vdW-DF-cx gives trigonal sodium lithium niobium sulfide (NaLiNbS2) in P3m1, no. 156 a volume of 19.6 Å³ per atom.
GGA-PBEsol predicts that B2 CoFe in Pm-3m has a volume of 11.1 Å³ per atom. Experimentally, CoFe (Pm-3m) has a volume of 11.66 Å³/atom (diffraction).